According to PBE, TaLuP₂Cl₂ in R3̄m (pressure: 6 GPa) has a density of states within about 0.2 eV of the Fermi energy of 0.494 states/eV per atom.

At the HSE06 level, rutile HfO₂ in P4₂/mnm shows a theoretical smallest direct gap of 5.709 eV. As measured, HfO2 (monoclinic, P21/c) has a smallest direct gap of 5.61 eV (powder, 300 K, diffuse reflectance).

According to PBE, spinel CdGa2O4 in Fd-3m (-2% uniaxial strain along [110]) has a mass density of 6.335 g cm⁻³, a mean nearest-neighbour distance of 2.046 Å, a shortest bond length from Ga to its first coordination sphere of 2.022 Å, a largest Ga–ligand distance in the first coordination shell of 2.055 Å and an average Poisson strain of 0.667 %. Experiment gives unstrained CdGa2O4 (spinel, Fd-3m) a density of 6.62 g/cm³ (X-ray density).

At the SevenNet-0 (machine-learned potential) level, ZrHfMg₂O₆ in I4/m shows a heat of formation of -2.80 eV atom⁻¹.

At the GLLB-SC level, Al₃Ga₅N₈ in P1 shows a theoretical smallest direct gap of 4.304 eV.

At the PET-OMAD-S (machine-learned potential) level, MoVTa₂P₄ in Pm (uniaxial [010] strain of -1%) shows a V/N of 14.7 A^3/atom.

According to WC, Al₂CuInO₄ in P6̄m2 (remark: doubtful: it includes the strain energy of another functional's geometry) has a heat of formation of -2.15 eV atom⁻¹.

At the r2SCAN level, In₂AsN in P4̄m2 shows a lattice parameter a of 3.928 Å, a cell length c of 5.535 Å, a mass density of 6.194 g cm⁻³, a mean nearest-neighbour distance of 2.334 Å, a shortest bond length from In to its first coordination sphere of 2.255 Å and a largest In–ligand distance in the first coordination shell of 2.255 Å.

According to PET-OMat-S (machine-learned potential), Hf3Ti5N8 in P2/m has a softest optical mode frequency at q = 0 (negative if unstable) of 92.46 cm-1.

At the LDA level, hexagonal diamond (C) (pressure: 8 GPa) shows a V/N of 5.5 A^3/atom. Experimentally, C (P63/mmc) at ambient pressure has a volume of 5.56 Å³/atom (diffraction).

At the PBEsol level, Ni₄MgSrO₈ in I4̄m2 (antiferromagnetic order between adjacent (100) planes) shows a max. atomic spin moment m_s of 0.515 μB and an energy with respect to the ferromagnetically initialized state of 4.48 meV per Ni atom.

At the optB88-vdW level, rhombohedral Hg (remark: doubtful: it relaxed to a cell whose proportions differ from the given one's by over 8%) shows a V/N of 22.5 A^3/atom. Experiment gives it a volume of 23.35 Å³/atom (diffraction).

According to PET-OMat-S (machine-learned potential), AlSc₄N₅ in R3̄m (uniaxial [112̄0] strain of -1%) has a strain energy per atom of 1.176 meV atom⁻¹ and a uniaxial stress (tension positive) of -3.510 GPa.

According to SevenNet-0 (machine-learned potential), TaAl in P4/mmm has a V/N of 16.7 A^3/atom.

At the LDA level, a sheet of Nb2SnMoS8 shows a theoretical VBM–CBM gap of 0.00 eV.

According to PBEsol, RuNi in P4/mmm has a softest optical mode frequency at q = 0 (negative if unstable) of 185.9 cm-1.